First-principles data

crystal  space group  case  measured  theory  cell volume per atom [Å^3/atom]
HfTaGa  Fmmm, orthorhombic  -  -  mBEEF  17.5
CdZnSi2As4  I-4, tetragonal  +1% (100) biaxial strain  -  PBE0  23.0
AgMgInS3  Cm  -  -  r²SCAN  24.0
IGZO (InGaZnO4)  R3m, rhombohedral  +1% (10-10) biaxial strain  -  PET-OMAD-S+D3(BJ) (machine-learned potential)  11.6
CGe2Si5  I-42m, tetragonal  -  -  PBEsol  17.6
Ga3In2Bi5  I-4m2  +1.6% biaxial strain in the (100) plane  -  LDA  33.6
B-V2O5  C2/c  +3% biaxial strain in the (010) plane  unstrained V2O5 (Pmmn): volume = 12.65 Å³/atom (diffraction)  r²SCAN  10.6
Sn2Se2S  Pm, monoclinic  -  -  LDA  23.5
monoclinic Ba2BiSbO6  -  -  volume = 15.54 Å³/atom (diffraction)  PET-OMat-S (machine-learned potential)  16.3
AuBi  Cmcm, orthorhombic  -  -  vdW-DF  28.8
Si3Ge7  R3m, rhombohedral  +2% (0001) biaxial strain  -  Tersoff (force field)  22.5
CsCl-type potassium hydride  -  -  KH (Fm-3m): volume = 23.15 Å³/atom (diffraction)  optPBE-vdW  19.5
Cu2CdSnSSe3  Cm, monoclinic  -  -  PBE0+SOC  23.9
rock-salt scandium monoselenide  Fm-3m, cubic  +1.5% (110) biaxial strain  unstrained ScSe (Fm-3m): volume = 20.09 Å³/atom (diffraction)  SevenNet-l3i5 (machine-learned potential)  20.8
Rb2NbSeCl5  I4mm  -  -  optB88-vdW  28.3
Fe3Pt2Pd  P4/mmm, tetragonal  -  -  PET-OMat-S (machine-learned potential)  13.9
Ba2CoGa  R3m, rhombohedral  -  -  rev-vdW-DF2  34.4
Ba6ZrTe3Se5  Fmm2, orthorhombic  -  -  MACE-MPA-0 (machine-learned potential)  40.2
Ca4Co2NiPtN4  Fmmm, orthorhombic  -  -  OFR2  14.9
Pb2CdSnSe4  R3m, rhombohedral  +0.8% uniaxial strain parallel to [0001]  -  HSE06  27.3
BaRuP  P4/nmm, tetragonal  -  -  r2SCAN+D3(BJ)  26.8
BaIBr  F-43m  -  -  PET-OMat-S+D3(BJ) (machine-learned potential)  42.6
Pt2AgGa  P4/mmm  -  -  HISS+SOC  15.3
ZrTiPt2Si2  P-4m2, tetragonal  -2.4% (100) biaxial strain  -  r²SCAN  17.4